Ba2MgH6 in P-3m1
functional: r²SCAN
static permittivity that screens a point charge: 13.7

KAsO2 in Pbcm
functional: r2SCAN+rVV10
volume: 17.3 Å³/atom
expt.: volume 18.03 Å³/atom (diffraction)

Ba2ZnAsN in P-1
functional: r²SCAN
energy of formation: -0.87 eV/atom

CsCl-type MgAu
functional: r²SCAN
energy of formation: -0.61 eV/atom

BiMgVO5 in P21/c
functional: r²SCAN
volume: 13.9 Å³/atom

HfO2: the (−111) surface of monoclinic HfO2 with 1 C, 1 O and 2 H added, structure 5c2868
functional: r²SCAN
energy from the start: -1.55 eV

Ta3N4H in P-3m1, ISPIN = 1
functional: r2SCAN+rVV10
energy of formation: -0.94 eV/atom

Li2Ac3Rh7 in R-3m, (0001) surface plane
functional: r²SCAN
surface energy: 1.07 J/m2

PrNi2Ge2 in I4/mmm
functional: r²SCAN
volume: 16.9 Å³/atom
expt.: volume 16.77 Å³/atom (diffraction)

Ta5Ni6Sn6 in Cm
functional: r²SCAN
energy of formation: -0.23 eV/atom

LiBiZrF8 in I-4
functional: PBE0
calculated least direct gap: 8.13 eV
density: 5.16 g/cm³

type-A CoSi2/Si interface with Ni first and a doping concentration of 3 × 10²⁰ cm⁻³
functional: our DFT code (PBE)
work of separation: 2.37 J/m²
Fermi level's depth in the slab's own bands: 0.00 eV
log10 of the p-type contact resistivity: -8.90 Ω cm²

CsCl-type LuPd in Pm-3m, (211) surface plane
functional: GGA-PBE
work function: 3.27 eV

PrMg3 in Fm-3m
functional: r²SCAN
density: 3.47 g/cm³
energy above competing phases: -34 meV/atom
states at Fermi level: 0.48 per eV per atom
expt.: density 3.485 g/cm³ (Fe3Al type, single crystal)

Li6CaB8O16 in P2
functional: r²SCAN
calculated band gap: 7.74 eV

CaAu12Pb3Bi2 in Imm2, (011) surface plane, alternative slab cut
functional: r²SCAN
remark: perhaps lowered by a distortion
surface energy: 0.69 J/m2

crystal of GaSe with phosphorus doping of 10^20.7 per cm³, thermally annealed at 500 °C following 500 °C growth at anion share 1 under hydrogen at 10^0 bar
functional: VASP (PBEsol with hybrid band edges)
log10 of the holes per cm³: 19.31
log10 of the compensating charge per cm³: 16.1
supersaturation: 0.464 eV

SiHMe(N1CCC1)2, 150 °C
functional: B3LYP-D3(BJ)
reaction energy on oxide: -0.73 eV

SrPbSe2 in R-3m
functional: r2SCAN+rVV10
density: 6.30 g/cm³
energy above competing phases: 25 meV/atom
cohesive energy: 4.12 eV/atom

Tl2ZnF4 in I4/mmm
functional: r²SCAN
density: 7.79 g/cm³
energy above competing phases: -2 meV/atom
cohesive energy: 3.53 eV/atom

Co4Zn3Ge3 in I4/mmm, (001) surface
functional: RPBE
remark: on (001), nearest to Ge and Zn
energy of CH4's fragments side by side in RPBE: 0.87 eV

HT-LiCoO2
functional: mTASK
calculated excess of the least direct gap over the band gap in mTASK: 0.04 eV

CsRb3Zn2O3(O2) in Cm
functional: r²SCAN
calculated least direct gap: 2.55 eV

LaN in R3m
functional: HSE
calculated band gap: 1.67 eV

BN: monolayer hexagonal BN with 3 C added and 2 N removed, structure ee7542
functional: our DFT code (PBEsol)
energy from the start: -4.94 eV

ZnAlF5 in Cmcm
functional: r²SCAN
energy of formation: -3.28 eV/atom

CN on the Si face of 3C-SiC(111) at −2.3% strain
functional: our DFT code (r2SCAN)
ionisation potential: 10.7 eV
electron affinity: 9.17 eV

Sr8Mn8O21 in Pmm2
functional: r2SCAN+U
largest atomic moment: 3.06 μB
magnetisation: 0.00 T
lead of parallel spins over the best other order: -130 meV per magnetic atom

1T-Li2NiO2
functional: r²SCAN
density: 4.20 g/cm³
energy above competing phases: 30 meV/atom
cohesive energy: 4.35 eV/atom

Ba2H3I in P-3m1
functional: r²SCAN
volume: 23.8 Å³/atom

cubic MgZrF6
functional: r2SCAN+U, scaled to measurement
energy of Mn²⁺'s emission from r2SCAN+U: 2.07 eV

anti-ThCr2Si2-type La2BiO2
functional: r²SCAN
density: 7.27 g/cm³
energy above competing phases: -101 meV/atom
cohesive energy: 6.09 eV/atom
states at Fermi level: 0.15 per eV per atom